DFT results

When Cs2CaH4 [I4/mmm] is calculated with PBEsol ΔSCF, scaled to measurement, the estimated lowest 4f→5d absorption energy of Ce³⁺ is 2.41 eV.